Calculated properties

With PET-OMat-S (machine-learned potential), we obtain for ZnIn4P4S (space group R3m) (remark: without LO-TO splitting) a maximum zone-center phonon frequency (no LO-TO splitting) of 343 cm⁻¹. Calculations on Ge5Si3 (space group Cm) (+1% (010) biaxial strain) with DFT-LDA yield an atomic volume of 21.8 Å3/atom. Calculations on ZrNbSi2 (space group P2_1/m) with r2SCAN meta-GGA yield a computed band-gap energy of 0.00 eV. Experiment gives Sr2CuInO3Se (P4/nmm) a band gap of 1.88 eV (powder, diffuse reflectance). Calculations on Sr2CuInO3Se (space group P4/nmm) with GW (G0W0@r²SCAN) yield a computed band-gap energy of 1.47 eV. Calculations on CuCrSe2 (space group R3m) (at 10 GPa) with HSE06 hybrid DFT yield a net spin moment of 0.75 Bohr magnetons per atom. Calculations on TiCuIn (space group P6_3/mmc) with mBEEF yield a formation enthalpy of -0.18 eV/atom. Measurements on Li3NbO4 (C2/m) at ambient pressure find a volume of 9.48 Å³/atom (300 K, diffraction). With DFT (PBEsol), we obtain for Li3NbO4 (space group I4/mmm) (at 6 GPa) an atomic volume of 8.4 Å3/atom. Calculations on BaMgS2O8 (space group P-3m1) with MS-B86bl yield a computed direct gap Eg,dir of 6.359 eV.